* monoclinic Dy1 Pm2 Rb3 Te6 (C2/m): r2SCAN+rVV10 V/N 37.8 Å^3/atom
* Sr3Zn2Al4 (C2/m): r²SCAN V/N 25.8 Å^3/atom
* tetragonal Nd1 Ni2 Si2 (I4/mmm): r²SCAN V/N 15.6 Å^3/atom; vs lab value: volume 15.47 Å³/atom (diffraction)
* antiperovskite tetramanganese nitride (Pm-3m): r²SCAN V/N 12.5 Å^3/atom; vs lab value: volume 11.57 Å³/atom (diffraction)